MS-B86bl gives Ca$_{2}$RhPt$_{3}$ (R$\bar{3}$m, rhombohedral) a N(E) within ~0.2 eV of E$_{F}$ of 0.415 states/eV per atom.

HSE06 predicts that FrRb2Ag3As2 (R-3m) has a mean atomic volume of 32.2 Å^3/atom.

BEEF-vdW predicts that SrLaAgSe3 (Cmcm) has a theoretical minimum direct band gap of 2.012 eV.

DD-RSH-CAM predicts that InAlN$_{2}$ (R3m, rhombohedral) (-0.8% biaxial strain in the (10-10) plane) has a theoretical minimum direct band gap of 2.164 eV. In experiments on Al0.5In0.5N (alloy, wurtzite, P63mc), the optical gap is 2.56 eV (film, sputtered on sapphire, degenerate n-type 10^20-10^21 cm-3, Burstein-Moss shifted).

SG4 predicts that CaAu$_{2}$ (Imma, orthorhombic) has an E$_{form}$ of -0.61 eV atom⁻¹.

r2SCAN predicts that Ni$_{3}$Sn (I4/mmm, tetragonal) (-1% biaxial strain in the (110) plane) has a N(E) within ~0.2 eV of E$_{F}$ of 0.603 states/eV per atom, an average Fermi velocity of 4.213 10⁵ m/s, a total energy per atom referenced to zero strain of 2.150 meV atom⁻¹ and a mean in-plane stress σ$_{∥}$ (positive = tensile) of -2.778 GPa.

r2SCAN predicts that Bi-I (+1.6% biaxial strain in the (11-20) plane, other dimensions held) (remark: without LO-TO splitting) has a highest optical phonon frequency at Γ of 114 cm^-1. In the lab, unstrained Bi (rhombohedral (A7), R-3m) shows a highest zone-centre phonon of 98 cm⁻¹ (Raman).

r2SCAN+rVV10 gives Cs2CaZn2Se3S (Cm) a conduction-band effective mass of 0.29 m₀.